Calculated properties

At the DFT-PBEsol level, cubic Hf$_{2}$Zr$_{6}$ON (space group Fm$\bar{3}$m) (+0.5% uniaxial strain along [110]) shows a volume of 18.2 Å³ per atom. At the DFT-r2SCAN level, MnSn2 (space group I4/mmm) (remark: not the ground state) shows a volume of 22.8 Å³ per atom. Experimentally, MnSn2 (I4/mcm) has a volume of 20.13 Å³/atom (diffraction).